DFT results

Crystal; Symmetry; System; expt.; Theory; Remark; Calculated E_g (direct) [eV]
Hg2S4Si; I-42m; -; -; DD-RSH-CAM; -; 2.658
Al3PO7; R3m; -; -; TASK; -; 8.238
TiSnZrS3Se3; R3; -; -; SCAN0; -; 2.195
Cl2FLa; P63/mmc; under biaxial strain of +0.8% in the (0001) plane; -; vdW-DF-C09; doubtful: it relaxed to a cell whose proportions differ from the given one's by over 8%; 4.013
FK3O4Se; I4/mcm; -; -; vdW-DF2; -; 4.181
Br2CsH; I4/mcm; strained +2.25% in shear between [110] and [001]; -; rSCAN; -; 5.009
Al2GaN4Y; C2/m; -; -; hybrid DFT (HSE06); -; 3.122
AgCNO; R3m; lattice fixed to that of NaNCO; -; DD-RSH-CAM; -; 5.221
F2Li2Pb2STe; P4mm; lattice fixed to that of Ba2Li2STeF2; -; rev-vdW-DF2; -; 1.136
Cs2InBiI6; Fm-3m; +1.5% biaxial strain in the (111) plane; -; GW (G0W0 from r2SCAN); -; 1.276
ordered In0.5Ga0.5P; P3m1; -; In0.5Ga0.5P (alloy, F-43m): band gap 1.9 eV (298 K, direct, random alloy (disordered Ga/In)); vdW-DF-cx; -; 0.653
Mo4S6TeSe; Pm; -; -; r2SCAN+D3(BJ); -; 1.097
Se6SrZn5; C2/m; -; -; hybrid DFT (HSE06); -; 2.052
tetragonal BiOBr; P4/nmm; -1.5% biaxial strain in the (001) plane; unstrained BiOBr (P4/nmm): smallest direct gap 3.0 eV (293 K, optical absorption); DFT (LDA); -; 2.598
Zn5In2S8; I-4m2; -0.8% uniaxial strain along [110]; unstrained Zn5In2S8 (P3m1): band gap 2.88 eV (powder, diffuse reflectance); DFT (r2SCAN); -; 2.053
Cl2OZn2; Fddd; -; -; r2SCAN0; -; 5.079
BeCd7S6Se2; P3m1; -; -; hybrid DFT (HSE06); -; 1.677
GePb4S5; I4; -; -; DFT (LDA); -; 0.627
wurtzite MgSe; P63mc; -2.25% uniaxial strain along [11-20]; unstrained MgSe (zinc blende, F-43m): band gap 4.05 eV (300 K); LDA (VWN); -; 2.397
H8SnSr2; C2/m; under biaxial strain of -2% in the (001) plane; -; DD-r2SCANH; -; 4.531
Sn2HfSe5S; Cm; -; -; HSEsol; -; 1.288
AlBN2; Pmm2; pressurized to 2 GPa; -; DFT (LDA); -; 2.982
ordered GaTa0.25Nb0.75O4; C2; uniaxial strain ∥ [001]: -3.6%, transverse dimensions constant; -; GW (G0W0 from r2SCAN); -; 5.061
BaGe3Te4; Pm; -0.75% biaxial strain in the (100) plane; -; DFT (r2SCAN); -; 0.719